DFT results

crystal & space group & system & experiment & functional & result \\
\hline
HfNbO6Sr2 & P4/mmm, tetragonal & under an applied pressure of 3 GPa & - & r²SCAN+D3(BJ)-ATM & V/N 13 A^3/atom \\
BaO6SrTi2 & Amm2, orthorhombic & constrained to the BaSrZr2O6 lattice & BaO6SrTi2 (alloy, Pm-3m): smallest direct gap = 3.96 eV (film, optical transmittance) & DFT (PBEsol) & calculated minimum direct energy gap 2.692 eV \\